First-principles data

| formula | case | method | result | measured |
|---|---|---|---|---|
| fcc Ru | - | GFN1-xTB (tight binding) | longitudinal sound velocity vl (polycrystalline) 5.877 km s⁻¹; S-wave velocity of the polycrystalline material 3.527 km s⁻¹; Debye temperature from elastic constants 481.4 K | Ru (A3, P63/mmc): Debye temperature = 580 K; Ru (P63/mmc): longitudinal speed of sound = 6.75 km/s (single crystal); Ru (hcp, P63/mmc): transverse speed of sound = 3740 m/s |
| TaWS4 | sheet, +4.5% uniaxial strain along a shortest lattice vector | PW91 | vacuum work function 5.91 eV | - |